Within r²SCAN, lithium nitridoferrate(II) (Li₄FeN₂) (space group Immm, No. 71) (remark: doubtful: this method may have relaxed the cell to another structure than the given one) is found to have a shear modulus (VRH average) of 28.88 GPa and a Young's modulus (Voigt–Reuss–Hill average) of 72.84 GPa.
Within BEEF-vdW, Ca5In (space group C2/m) is found to have an atomic volume of 38.3 Å³ per atom.
Within r²SCAN, hcp copper is found to have a cell length a of 2.535 angstrom, a lattice parameter c of 4.134 angstrom, a density ρ of 9.178 g/cm³ and a mean nearest-neighbor separation of 2.532 angstrom. Experimentally, Cu (phase not stated) has a density of 8.95 g/cm³ (4.2 K, OFHC).
Within HISS, MnGa₄ (space group Im3̄m, No. 229) (remark: not the ground state) is found to have a net magnetization of 0.49 μB/atom.
Within GGA-PBEsol, Ag₈Pb (space group I4/mmm, No. 139) is found to have a B0 of 103 GPa.
Within r2SCAN+D3(BJ), C₃H₆NSb (space group C2/c, No. 15) (remark: without LO-TO splitting) is found to have a maximum zone-center phonon frequency (no LO-TO splitting) of 3178 cm⁻¹.
AcRuCoO₆ (space group P312, No. 149) was studied in r²SCAN, where its theoretical band gap equals 0.00 eV.
Sr₄Hf₃O₁₀ (space group I4/mmm, No. 139) (under an applied pressure of 10 GPa) was studied in r²SCAN, where its cell length a equals 4.026 angstrom, its lattice parameter c equals 28.52 angstrom, its density ρ equals 7.516 g/cm³, its mean nearest-neighbor separation equals 2.152 angstrom, its shortest Hf–neighbor distance in the first coordination shell equals 2.013 angstrom and its maximum distance from Hf to its first-shell neighbors equals 2.042 angstrom.
Within r²SCAN, VCo3 (space group Pm-3m) (+2.4% biaxial strain in the (001) plane) is found to have an atomic volume of 10.8 Å³ per atom. When unstrained VCo3 (P6/mmm) is measured, the volume is 11.21 Å³/atom (diffraction).
Within r2SCAN+D3(BJ), ZrMo2Se8 (space group P-3m1) is found to have an atomic volume of 28.5 Å³ per atom.
Within r2SCAN+rVV10, NaBa₄Ta₃O₁₂ (space group Im3̄m, No. 229) (+4.5% [110]/[001] shear strain) (remark: doubtful: the result may have an error that comes from the set-up or the analysis) is found to have a harmonic mean of the directional hole effective masses of 1.075 m_0.
MnPd₃Ni₄ (space group Immm, No. 71) was studied in r²SCAN, where its atomic volume equals 12.8 Å³ per atom.
Within PET-OMat-S (machine-learned potential), B₆PAs₃Sb₂ (space group P3m1, No. 156) is found to have a shear modulus (VRH average) of 102.7 GPa, a Young's modulus (Voigt–Reuss–Hill average) of 239.2 GPa, an elastic stiffness c11 of 260.3 GPa, an elastic stiffness c12 of 51.88 GPa, an elastic stiffness c13 of 39.20 GPa and an elastic stiffness c33 of 289.2 GPa.
Ba₇Y₃O₂ (space group Cmmm, No. 65) was studied in HSEsol, where its theoretical band gap equals 0.00 eV.
W₂MoSe₆ (space group P6̄m2, No. 187) (-1.5% (0001) biaxial strain) was studied in GFN1-xTB (tight binding) (remark: doubtful: it relaxed to a cell whose proportions differ from the given one's by over 8%), where its CBM effective mass equals 0.78 m_0.
Within r²SCAN, Pd₈Al (space group C2/m, No. 12) (constrained to the Au₈Al lattice) (remark: doubtful) is found to have a density of states N(E) averaged over approximately EF ± 0.2 eV of 1.224 states/eV per atom.